DFT results

| formula | space group | system | theory | remark | result | measured |
|---|---|---|---|---|---|---|
| BeCd4SSe4 | R3m | - | PET-OMat-S (machine-learned potential) | - | E_form -0.59 eV atom⁻¹ | - |
| pyrochlore scandium pyrosilicate | Fd-3m | -3% biaxial strain in (111), no Poisson relaxation | PBEsol | - | theoretical bandgap energy 3.94 eV | - |
| Co1 La1 Sn5 | P4/mmm | - | r²SCAN | - | D(E) averaged from about 0.2 eV below to about 0.2 eV above E_F 0.552 states/eV per atom; modulus of rigidity (Hill average) 28.13 GPa; Young's modulus (Voigt–Reuss–Hill average) 74.50 GPa; elastic stiffness coefficient c11 104.8 GPa; elastic stiffness coefficient c12 63.13 GPa; elastic stiffness coefficient c13 44.40 GPa | - |
| Ag1 Pt1 | P-6m2 | - | SevenNet-0 (machine-learned potential) | without LO-TO splitting | maximum zone-center phonon frequency (no LO-TO splitting) 186 cm^-1 | - |
| Ba1 O3 Sb1 | C2/m | - | MACE-MPA-0 (machine-learned potential) | without LO-TO splitting | maximum zone-center phonon frequency (no LO-TO splitting) 564 cm^-1 | Ba1 O3 Sb1 (breathing-distorted cubic perovskite, Fm-3m): highest zone-centre phonon 672 cm⁻¹ (powder, Raman scattering) |
| Ba2 Nb2 O7 | C2/m | uniaxial strain ε = -3% along [010] | DD-RSH-CAM | - | theoretical E_g (direct) 7.692 eV | - |
| ordered ZnGe0.5Si0.5Sb0.5P1.5 | P1 | - | HSE06 | - | theoretical E_g (direct) 1.558 eV | - |
| ordered Sn0.5Ge0.5S0.25Te0.75 | R3m | - | PET-OMat-S (machine-learned potential) | - | E_form -0.21 eV atom⁻¹ | - |
| Al1 Li1 O4 Zn2 | I-42m | - | MACE-MPA-0 (machine-learned potential) | without LO-TO splitting | maximum zone-center phonon frequency (no LO-TO splitting) 664 cm^-1 | - |
| La1 N2 Zr1 | R-3m | lattice parameters set to YZrN2 values | PBEsol | - | resistivity ρ at 300 K 11.6 μΩ·cm | - |
| Br3 F4 I1 Rb4 | Amm2 | - | HSE06 | - | cell volume per atom 28.6 Å3/atom | - |
| molybdic anhydride | P63 | (10-10) in-plane biaxial strain of -1.2% | B1WC | - | theoretical E_g (direct) 3.818 eV | MoO3 (orthorhombic alpha-MoO3, Pnma): smallest direct gap 3.2 eV (nanostructure, diffuse reflectance spectroscopy) |
| rhombohedral tetraaluminium tricarbide | - | - | r²SCAN | - | wavenumber of the lowest-lying optical phonon at the Brillouin zone centre (negative if imaginary) 178.0 cm^-1; mean phonon thermal conductivity κ_ph at a temperature of 300 K 29.23 W/(m K); κ_L perpendicular to c at 300 K 29.70 W/(m K); c-axis phonon thermal conductivity κ_ph at T = 300 K 28.32 W/(m K); isotopically pure lattice thermal conductivity κ_pure at 300 K, averaged over x, y and z 29.29 W/(m K) | - |
| Sb1 Se3 Si1 | R-3 | - | optB88-vdW | without LO-TO splitting | maximum zone-center phonon frequency (no LO-TO splitting) 528 cm^-1 | - |
| potassium peroxodicarbonate | R-3c | - | PBEsol | - | E_form -1.42 eV atom⁻¹ | - |
| Au2 In1 Sb1 | Pm | uniaxial strain ε = +0.75% along [010] | HSE06 | doubtful: it relaxed to a cell whose proportions differ from the given one's by over 8% | theoretical bandgap energy 0.00 eV | - |
| O1-nickel(IV) oxide | P-3m1 | +3% shear deformation between [11-20] and [0001] | MACE-MPA-0+D3(BJ) (machine-learned potential) | doubtful: it relaxed to a cell whose proportions differ from the given one's by over 8%; without LO-TO splitting | maximum zone-center phonon frequency (no LO-TO splitting) 607 cm^-1 | - |
| As3 B4 Ga2 Sb3 | P3m1 | (0001) in-plane biaxial strain of +1% | vdW-DF-C09 | - | theoretical E_g (direct) 0.208 eV | - |
| C1 N1 Rb1 | Pmmn | - | PBEsol | - | cell volume per atom 25.6 Å3/atom | - |
| Ag2 Mg1 Pb1 Se4 | I-42m | - | HSE06 | doubtful | theoretical E_g (direct) 0.279 eV | - |
| C3 Si2 Ti1 | P3m1 | - | PET-OMAD-S (machine-learned potential) | - | wavenumber of the lowest-lying optical phonon at the Brillouin zone centre (negative if imaginary) 69.36 cm^-1 | - |
| Cu2 Ga1 S4 Tl1 | I-4 | - | r²SCAN | doubtful: the gap is so narrow that the bands may be crossed or inverted | theoretical E_g (direct) 0.102 eV | - |
| O4 Sn1 Ti1 | I-4m2 | +4.5% biaxial strain in (001), no Poisson relaxation | r²SCAN | - | theoretical bandgap energy 2.52 eV | - |
| Bi1 O6 Sb1 Zn2 | R-3 | - | SevenNet-0 (machine-learned potential) | without LO-TO splitting | maximum zone-center phonon frequency (no LO-TO splitting) 612 cm^-1 | - |